orthorhombic Sb2Se3 in Pnma by SCAN => E_form -0.22 eV atom⁻¹ [expt.: formation enthalpy = -0.2647 eV/atom (298 K)]
Lu7CsSe11 in #64 by vdW-DF3-opt2 => E_form -1.81 eV atom⁻¹
Heusler SnMnNi2 in #225 by LAK => E_form -0.13 eV atom⁻¹ [expt.: formation enthalpy = -119 kJ/mol (give or take 0.03, by high-temperature direct reaction calorimetry)]
PdH in Fm-3m by vdW-DF3-opt2 => E_form -0.07 eV atom⁻¹